Ba5Sb2O2 (P4/mmm, no. 123)
functional: hybrid DFT (HSE06)
V/N: 33.5 Å³/atom

Zn2GeSiN4 (P21, no. 4)
functional: HSE06 with spin-orbit coupling where it matters, over all directions
average electron effective mass: 0.29 m₀

BiInO2 (P63/mmc, no. 194)
functional: DFT (r2SCAN)
theoretical density: 8.81 g/cm³
E_hull (compound itself excluded from the hull): 67 meV per atom
cohesive energy (E_coh): 3.95 eV atom⁻¹
electronic DOS g(EF): 0.13 per eV per atom

SrBi2O6 (P-31m)
functional: DFT (r2SCAN)
remark: no self-trapped carrier was found
stabilization energy due to electron self-trapping: 0.00 eV
self-trapping energy EST of an electron polaron on a metal or metalloid atom: 0.00 eV

Ta5GeSi2 (102) surface (I4/mcm, no. 140)
functional: DFT (r2SCAN)
vacuum work function: 4.27 eV

La2CoO4 (P42/ncm, no. 138)
functional: hybrid DFT (HSE06)
E_form: -2.91 eV atom⁻¹

Al2BiP (P-4m2, no. 115)
functional: DFT (r2SCAN)
theoretical density: 4.74 g/cm³
E_hull (compound itself excluded from the hull): 116 meV per atom
cohesive energy (E_coh): 3.47 eV atom⁻¹

potassium metatitanate (K2TiO3) (Cmcm, no. 63)
functional: DFT (r2SCAN)
theoretical density: 3.04 g/cm³
E_hull (compound itself excluded from the hull): -49 meV per atom
cohesive energy (E_coh): 5.14 eV atom⁻¹
experimental value: density = 3.1 g/cm³ (orthorhombic, 298 K)

Ba3Sc4O9 (R-3m), (02-27) surface
functional: DFT (r2SCAN)
surface formation energy: 1.08 J m⁻²

Ti5Ge3 (P63/mcm, no. 193)
functional: DFT (r2SCAN)
theoretical density: 5.92 g/cm³
E_hull (compound itself excluded from the hull): -44 meV per atom
cohesive energy (E_coh): 5.13 eV atom⁻¹
electronic DOS g(EF): 0.55 per eV per atom

Hf4Se (I-42d)
functional: DFT (r2SCAN)
theoretical density: 12.44 g/cm³
E_hull (compound itself excluded from the hull): 87 meV per atom
cohesive energy (E_coh): 6.07 eV atom⁻¹
electronic DOS g(EF): 0.28 per eV per atom

La3Pd3Al (170) surface (Cmcm, no. 63)
functional: DFT (r2SCAN)
surface formation energy: 1.04 J m⁻²

Ti2ZnAl (203) surface (P4/mmm, no. 123)
functional: DFT (r2SCAN)
surface formation energy: 1.88 J m⁻²

Sc2RuGeSi (C2/m)
functional: r²SCAN+rVV10
theoretical density: 5.59 g/cm³
E_hull (compound itself excluded from the hull): 7 meV per atom
cohesive energy (E_coh): 5.74 eV atom⁻¹
electronic DOS g(EF): 0.52 per eV per atom

YAgS2 (R3m)
functional: hybrid DFT (HSE06)
calculated band gap: 2.61 eV

MgHgSi2P4 (110) surface (I-4, no. 82)
functional: DFT (r2SCAN)
surface formation energy: 0.81 J m⁻²

CaGeF6 (R-3)
functional: r²SCAN+rVV10
V/N: 13.3 Å³/atom

K4CdO3 (Cc)
functional: G₀W₀@r²SCAN (with r²SCAN's spin-orbit coupling added)
calculated spin-orbit-corrected G0W0 minimum direct gap: 3.20 eV
calculated energy of the minimum direct gap above Eg in G₀W₀ with SO coupling: 0.00 eV

Na7Sr8Mn8AgH48 (100) surface (Cm, no. 8)
functional: DFT (r2SCAN)
remark: may be polar
surface formation energy: 0.41 J m⁻²

orthorhombic yttrium trifluoride, interstitial nitrogen atom
functional: the study of a defect (r²SCAN, against HSE06's band edges)
E_f(defect) at EF = (EV + EC)/2 for the most favorable chemical potentials: 7.46 eV
midgap interstitial formation energy E_form relative to the elemental phase: 6.43 eV

HgZn3Se4 (Pmn21, no. 31), zinc vacancy
functional: r²SCAN+rVV10, against HSE06's band edges
defect emission peak energy: 0.00 eV
classical barrier for nonradiative carrier capture: 0.04 eV

Sc2SiS (I41/amd, no. 141), neutral sulfur vacancy
functional: hybrid DFT (HSE06)
change in total cell magnetization due to one vacancy: 1.01 μB

Lu2Sn2O7 (Fd-3m)
functional: an estimate of Ce³⁺'s light (r²SCAN+U ΔSCF and a learned potential's force constants)
estimated Stokes shift of the Ce³⁺ emission: 0.35 eV
estimated FWHM of each of the two Ce³⁺ emission bands at room temperature: 262 meV

Hf2ZrGe2 (310) surface (P4/mbm, no. 127)
functional: DFT (r2SCAN)
surface formation energy: 1.98 J m⁻²